DFT results

Q: What does HSE06 give for ZnSrO2 in P4/mmm (remark: doubtful)?
A: The calculated smallest direct gap is 1.523 eV.
Measurements on ZnSrO2 (Pnma) find a band gap of 3.95 eV (nanostructure, optical absorption edge).

Task: estimate the r2SCAN result for NbV3C2N2 in Pmm2.
Answer: energy of formation -0.7 eV/atom

Task: estimate the r2SCAN result for ZnHgBeS3 in Imm2 (-0.75% biaxial strain parallel to (100)).
Answer: energy relative to the unstrained cell 0.999 meV/atom and mean in-plane stress, positive in tension -1.094 GPa

Task: estimate the r2SCAN result for TaGaO4 in Cmmm.
Answer: longest distance from Ta to its first shell of neighbours 1.994 Å

Q: What does PBEsol give for RhAl in Cmmm?
A: The density of states within about 0.4 eV of the Fermi level is 0.340 states/eV per atom, the Drude plasma energy (mean over directions) is 4.898 eV and the resistivity times mean free path, ρλ (mean over directions) is 17.06 10⁻¹⁶ Ω m².

Q: What does HSE06 give for NiPt2Fe in P4/mmm?
A: The net moment is 1.4 μB/atom.

Task: estimate the AM05 result for tetragonal TiBaO3.
Answer: calculated smallest direct gap 2.304 eV
In the lab, it shows a smallest direct gap of 3.05 eV (298 K, optical absorption).

Q: What does DD-RSH-CAM give for hexagonal CdSe (at p = 0.5 GPa)?
A: The calculated smallest direct gap is 1.729 eV.
Experimentally, CdSe (wurtzite, P63mc) at ambient pressure has a band gap of 1.75 eV (300 K).

Q: What does r2SCAN give for In2ZnGeN4 in Pm?
A: The lowest optical phonon at the zone centre (negative if imaginary) is 85.60 cm⁻¹.

Q: What does r2SCAN give for TiSiO4 in Cmmm (constrained to the SnSiO4 lattice)?
A: The mean distance to the nearest neighbour is 1.867 Å and the mean distance from the Ti site to its 6 nearest neighbours is 1.995 Å.

Q: What does PBEsol give for RbFeSe2 in C2/c (-0.8% biaxial strain in the (010) plane)?
A: The net moment is 0.0 μB/atom.

Task: estimate the SevenNet-0 (machine-learned potential) result for CuZrSi in P-6m2.
Answer: volume 16 Å³/atom

Task: estimate the r2SCAN result for Ru3V2 in I4/mmm.
Answer: lowest optical phonon at the zone centre (negative if imaginary) 93.52 cm⁻¹

Task: estimate the N12 result for In3MgBa2 in Cm.
Answer: volume 32 Å³/atom

Task: estimate the PBEsol result for Cr2Ti3Si2C7 in R3m (constrained to the Ti3Mo2Si2C7 lattice).
Answer: net moment 0.2 μB/atom

Task: estimate the PBEsol result for Ni3IrY2 in R-3m.
Answer: elastic constant C33 250.5 GPa, elastic constant C44 59.14 GPa, resistivity times mean free path, ρλ (mean over directions) 10.13 10⁻¹⁶ Ω m², resistivity times mean free path, ρλ (in the basal plane) 10.22 10⁻¹⁶ Ω m², resistivity times mean free path, ρλ (along c) 9.973 10⁻¹⁶ Ω m² and Poisson's ratio (Hill average) 0.333

Task: estimate the BEEF-vdW result for LiIrSe2 in R-3m.
Answer: energy of formation -0.5 eV/atom

Task: estimate the HISS result for Zn7S3Te4 in Imm2.
Answer: calculated band gap 2.0 eV

Task: estimate the PBEsol result for Ni7Ag in P4/mmm.
Answer: energy of formation 0.1 eV/atom

Task: estimate the HSE06 result for CaLiScIn in F-43m.
Answer: volume 25 Å³/atom

Task: estimate the HLE17 result for Fr6O2IBr in P-6m2.
Answer: mean electron mass 0.35 m_e

Task: estimate the r2SCAN+rVV10 result for MgSc2O in R3m.
Answer: density of states within about 0.2 eV of the Fermi level 0.728 states/eV per atom and mean Fermi velocity 2.875 10⁵ m/s

Task: estimate the PBEsol result for MgCdSeTe in R3m (at 4 GPa).
Answer: volume 28 Å³/atom

Q: What does AM05 give for IrRu5MoW in Amm2?
A: The density of states within about 0.2 eV of the Fermi level is 0.865 states/eV per atom.

Q: What does rMS-RPBEl give for Mg4PdIn in I422?
A: The calculated band gap is 0.0 eV.

Q: What does WC give for AlWNb2C2 in P6_3mc?
A: The density of states within about 0.4 eV of the Fermi level is 0.401 states/eV per atom.

Task: estimate the PET-OMat-S (machine-learned potential) result for Ga2MoVHf2 in P-4m2.
Answer: volume 17 Å³/atom

Task: estimate the r2SCAN+SOC result for SnLaAg in P6_3/mmc.
Answer: volume 27 Å³/atom

Q: What does PBEsol give for Sc3HfSn2C2 in P3m1?
A: The volume is 18 Å³/atom.

Q: What does PBEsol+DMFT give for Nb2WAl in P4/mmm?
A: The largest lasting moment of a d shell in the paramagnet is 0.104 μB, the largest instantaneous moment of a d shell is 1.732 μB and the mass enhancement of the quasiparticles is 1.086.

Task: estimate the PBEsol result for AlGaB3N5 in R3m (+1.5% biaxial strain parallel to (0001)).
Answer: energy relative to the unstrained cell 6.609 meV/atom and mean in-plane stress, positive in tension 8.769 GPa

Task: estimate the rVV10 result for FeMnTe2 in P-4m2 (remark: doubtful: the cells may be in different spin or electronic states, so their differences needn't come from the stated change; without LO-TO splitting).
Answer: top optical phonon 272 cm-1